Computed values

DFT-PBEsol run on orthorhombic intermetallic Ba5Sn2Bi (Fmmm) finished: electronic DOS in a window of about ±0.4 eV centered on the Fermi energy = 0.571 states/eV per atom
DFT-PBEsol run on Hf5MnSb2 (C2/c), neutral Mn vacancy, 32-atom cell finished: electronic DOS in a window of about ±0.4 eV centered on the Fermi energy = 0.902 states/eV per atom, highest spin moment of any atom = 0.000 Bohr magnetons
r²SCAN+SOC run on tetragonal intermetallic Nb3Au (P4/mmm), Cu dopant on an Au site (Cu_Au), 1/8 substitution finished: electronic DOS in a window of about ±0.4 eV centered on the Fermi energy = 0.868 states/eV per atom
hybrid DFT (HSE06) run on monoclinic CdInGaSe2Te2 (C2) finished: calculated max. energy gap near EF = 1.812 eV, calculated energy gap between occupied and unoccupied states = 1.812 eV
DFT (r2SCAN) run on tetragonal Sc2CrIr5B2 (scandium chromium iridium boride) (P4/mbm) finished: electronic DOS in a window of about ±0.4 eV centered on the Fermi energy = 0.343 states/eV per atom, DOS spin polarization near EF = 65.29 %, highest spin moment of any atom = 2.812 Bohr magnetons
WC run on tetragonal intermetallic Ta5W3 (P4/mmm), neutral W on the Ta site (W_Ta) (site 2 of 3), simulation box of 32 atoms finished: electronic DOS in a window of about ±0.4 eV centered on the Fermi energy = 0.860 states/eV per atom
r²SCAN+SOC run on Ba4PtP (C2/c), (001) surface, 6.3 Å film finished: vacuum work function = 2.30 eV
hybrid DFT (HSE06) run on MgCd2Ga (Cmcm) (remark: doubtful: it includes the strain energy of another functional's geometry) finished: E_f = -0.02 eV/atom
PET-OMat-S+D3(BJ) (machine-learned potential) run on trigonal VCl3 (vanadium(III) chloride) (P-31m), neutral Cu interstitial (Cu_i), 24-site supercell, μ_V at the V-rich limit finished: formation enthalpy = 0.42 eV
hybrid DFT (HSE06) run on orthorhombic intermetallic LaNiAu2 (Cmcm), (110) slab, t_film = 11.5 Å finished: electronic DOS in a window of about ±0.2 eV centered on the Fermi energy = 0.419 states/eV per atom
DFT-PBEsol run on rhombohedral MnIn2HfO6 (manganese indium hafnium oxide) (R3), neutral vacant In site (Va_In) (site 2 of 2), pure-element reservoirs, 40-atom supercell finished: formation enthalpy = 1.88 eV
DFT (r2SCAN) run on trigonal intermetallic RuRh2Ga3 (P-3m1) finished: electronic DOS in a window of about ±0.4 eV centered on the Fermi energy = 0.222 states/eV per atom
DFT-PBEsol run on Sc2Co3Al (R-3m), Cd substituting for Al, 1 in 4 (remark: doubtful: it relaxed to a cell whose proportions differ from the given one's by over 8%) finished: electronic DOS in a window of about ±0.4 eV centered on the Fermi energy = 1.170 states/eV per atom, DOS spin polarization near EF = -30.80 %, total magnetic moment per cell = 4.951 Bohr magnetons, highest spin moment of any atom = 0.517 Bohr magnetons
MS1 run on tetragonal NaCd2InS4 (sodium cadmium indium sulfide) (I-42m) (remark: doubtful: it includes the strain energy of another functional's geometry) finished: E_f = -0.79 eV/atom
DFT-PBEsol run on rhombohedral intermetallic Na9Li6Mg (R3m), intermediate pair configuration finished: d_min(Mg–Mg) = 6.436 Å
DFT-PBEsol run on PdZn7 (Fm-3m), Co substituting for Pd, 1 in 4 (remark: doubtful) finished: electronic DOS in a window of about ±0.4 eV centered on the Fermi energy = 0.254 states/eV per atom
MACE-MPA-0 (machine-learned potential) run on triclinic RbSnCl2I (P-1), (110) slab, t_film = 9.2 Å finished: E_surf = 0.06 J m-2
HSE12s run on tetragonal intermetallic Co2CuAl3 (P4/mmm), (101) slab, t_film = 8.1 Å (remark: doubtful: the cells may be in different spin or electronic states, so their differences needn't come from the stated change) finished: electronic DOS in a window of about ±0.2 eV centered on the Fermi energy = 0.249 states/eV per atom
DFT (r2SCAN) run on tetragonal CsCu4S3 (cesium copper sulfide) (P4/mmm) finished: a = 3.945 Å, c-axis length = 9.698 Å [observed: a = 3.975, c = 9.689 Å (X-ray diffraction)]
BEEF-vdW run on hexagonal Zr5CuSb3 (zirconium copper antimonide) (P63/mcm), Au dopant on a Cu site (Au_Cu), 1/4 substitution finished: electronic DOS in a window of about ±0.4 eV centered on the Fermi energy = 0.617 states/eV per atom
DFT (r2SCAN) run on monoclinic Ca3Cu4Si2 (calcium copper silicide) (C2/m), (010) slab, t_film = 6.0 Å finished: electronic DOS in a window of about ±0.2 eV centered on the Fermi energy = 0.682 states/eV per atom
hybrid DFT (HSE06) run on LaAuAs (P3m1), (11-20) surface, 6.6 Å film (remark: doubtful: it includes the strain energy of another functional's geometry) finished: E_surf = 0.87 J m-2
DFT-PBEsol run on bridgmanite (magnesium metasilicate), C dopant on an O site (C_O) (4-fold site), 1/24 substitution finished: total magnetic moment per cell = 2 Bohr magnetons, highest spin moment of any atom = 0.966 Bohr magnetons
DFT (r2SCAN) run on tetragonal La2Cu4Ge3As (P4mm) finished: electronic DOS in a window of about ±0.4 eV centered on the Fermi energy = 0.212 states/eV per atom
DFT (r2SCAN) run on cubic intermetallic NbMo3 (Fm-3m), Mn dopant on a Mo site (Mn_Mo) (next to 8 Mo), doped with 4.17% manganese finished: electronic DOS in a window of about ±0.4 eV centered on the Fermi energy = 0.526 states/eV per atom
MS-B86bl run on intermetallic Fe4Co3, (001) slab, approx. thickness: 10 Å, orientation: {100} (parent cubic basis), substitution: Ru for outermost Fe finished: net spin moment = 2.06 μB per atom
SG4 run on orthorhombic intermetallic Ta6W5Al (Immm), (001) slab, t_film = 20.5 Å finished: electronic DOS in a window of about ±0.2 eV centered on the Fermi energy = 0.712 states/eV per atom
hybrid DFT (HSE06) run on rhombohedral ordered In0.4Al0.6P0.8Sb0.2 (R3m) finished: a = 4.083 Å, c-axis length = 50.20 Å, volumetric mass density = 3.823 g/cm³, ⟨dNN⟩ = 2.452 Å, min. internuclear distance = 2.358 Å
DFT-PBEsol run on tetragonal intermetallic MgAgCu (P4/nmm), (001) slab, t_film = 10.0 Å finished: E_surf = 1.15 J m-2
OFR2 run on Hf3Cu2Zn3 (P-62m), neutral Xe interstitial, 24-atom cell, from the pure elements (remark: doubtful: it includes the strain energy of another functional's geometry) finished: formation enthalpy = 5.23 eV
DFT-PBEsol run on tetragonal HfSiO4 (hafnium orthosilicate) (I41/amd), C dopant on an O site (C_O), 1/24 substitution finished: calculated max. energy gap near EF = 2.143 eV [observed: undoped HfSiO4 (amorphous): band gap = 6.0 eV]
DFT (r2SCAN) run on monoclinic intermetallic MgAg8Sn2 (C2/m), (100) slab, t_film = 14.6 Å finished: E_surf = 0.69 J m-2